When monoclinic ordered Sc0.75Al0.125In0.125N (P2/m, no. 10) (-0.5% uniaxial strain along [010]) is calculated with DFT-PBE, the a is 5.535 Å, the b is 3.174 Å, the cell length c is 10.48 Å, the ρ_calc is 4.798 g/cm^3, the mean nearest-neighbour distance is 2.216 Å and the min. In–1NN distance is 2.279 Å. We ran DFT-PBE on orthorhombic NiVAs (Pnma, no. 62) and found that its a is 6.115 Å, its b is 3.600 Å and its cell length c is 7.131 Å. We ran DFT-PBE on rhombohedral ordered Mg0.5Zn0.5O (R3m, no. 160) (-1.5% biaxial strain in the (0001) plane) and found that its a is 3.221 Å, its cell length c is 16.07 Å, its ρ_calc is 4.197 g/cm^3, its mean nearest-neighbour distance is 1.979 Å, its min. Zn–1NN distance is 1.994 Å and its maximum first-shell Zn–neighbour separation r_max is 1.999 Å. We ran DFT-r2SCAN on tetragonal NbHf3O8 (P-4m2, no. 115) (+1.6% biaxial strain in the (110) plane) and found that its a is 3.573 Å, its cell length c is 10.44 Å, its ρ_calc is 9.427 g/cm^3, its mean nearest-neighbour distance is 2.045 Å, its min. Nb–1NN distance is 2.033 Å and its maximum first-shell Nb–neighbour separation r_max is 2.033 Å. We ran DFT-PBEsol on GeSi3 (Pmn21) and found that its a is 3.882 Å, its b is 7.758 Å, its cell length c is 5.482 Å, its ρ_calc is 3.156 g/cm^3, its mean nearest-neighbour distance is 2.361 Å and its min. Ge–1NN distance is 2.390 Å. We ran DFT-PBE on orthorhombic PdAg2O2 (Immm, no. 71) (+1.2% biaxial strain in the (001) plane) and found that its a is 3.081 Å, its b is 4.620 Å, its cell length c is 10.07 Å, its ρ_calc is 8.202 g/cm^3, its mean nearest-neighbour distance is 2.163 Å and its min. Pd–1NN distance is 2.065 Å. When PdAg2O2 (Immm) is measured, a = 3.008 Å (X-ray powder diffraction, on the paper's own axes). We ran PBE+U on monoclinic FeGd3Si3 (C2/m, no. 12) and found that its a is 10.73 Å, its b is 4.179 Å, its cell length c is 13.70 Å and its angle between the a and c axes of the conventional cell is 111.6 deg. When tetragonal Al2RhIr (P4/mmm, no. 123) (+2% biaxial strain in the (001) plane) is calculated with DFT-r2SCAN, the a is 3.044 Å, the cell length c is 5.888 Å, the ρ_calc is 10.62 g/cm^3, the mean nearest-neighbour distance is 2.603 Å, the min. Ir–1NN distance is 2.617 Å and the maximum first-shell Ir–neighbour separation r_max is 2.617 Å. We ran DFT (LDA) on orthorhombic VWO4 (Cmmm, no. 65) (-1% biaxial strain in the (001) plane) and found that its a is 6.517 Å, its b is 6.654 Å, its cell length c is 2.729 Å, its ρ_calc is 8.386 g/cm^3, its mean nearest-neighbour distance is 1.900 Å and its min. V–1NN distance is 1.886 Å. We ran rev-vdW-DF2 on trigonal ZrWS3Se (P3m1, no. 156) and found that its a is 3.473 Å, its cell length c is 11.95 Å, its ρ_calc is 5.991 g/cm^3 and its mean nearest-neighbour distance is 2.516 Å. When Na4Ag4SeSTe2 (I4mm) (+1.2% biaxial strain in the (001) plane) is calculated with DFT-r2SCAN, the a is 6.219 Å, the cell length c is 14.54 Å, the ρ_calc is 5.255 g/cm^3, the mean nearest-neighbour distance is 2.857 Å, the min. Ag–1NN distance is 2.723 Å and the maximum first-shell Ag–neighbour separation r_max is 3.161 Å. When rhombohedral AgCoMo3Nb3 (R3, no. 146) is calculated with DFT-PBE, the a is 7.149 Å, the cell length c is 8.789 Å, the ρ_calc is 9.390 g/cm^3, the mean nearest-neighbour distance is 2.548 Å, the min. Ag–1NN distance is 2.833 Å and the maximum first-shell Ag–neighbour separation r_max is 2.858 Å. When monoclinic Fe2Mn2Sc2O9 (P2_1/c, no. 14) is calculated with PBE+U, the a is 6.454 Å, the b is 8.512 Å, the cell length c is 6.588 Å and the angle between the a and c axes of the conventional cell is 90.20 deg. We ran DFT-PBEsol on GaAl3O6 (R3) (+1% uniaxial strain along [0001]) and found that its a is 4.825 Å, its cell length c is 13.26 Å, its ρ_calc is 4.595 g/cm^3, its mean nearest-neighbour distance is 1.877 Å, its min. Ga–1NN distance is 1.914 Å and its maximum first-shell Ga–neighbour separation r_max is 2.097 Å. When orthorhombic IrEuGe (Pnma, no. 62) is calculated with PBE+U, the a is 7.493 Å, the b is 4.523 Å and the cell length c is 7.269 Å. We ran DFT-PBE on rhombohedral ordered Ga0.5Al0.5P (R3m, no. 160) and found that its a is 3.893 Å, its cell length c is 19.07 Å, its ρ_calc is 3.157 g/cm^3, its mean nearest-neighbour distance is 2.382 Å, its min. Al–1NN distance is 2.381 Å and its maximum first-shell Al–neighbour separation r_max is 2.382 Å.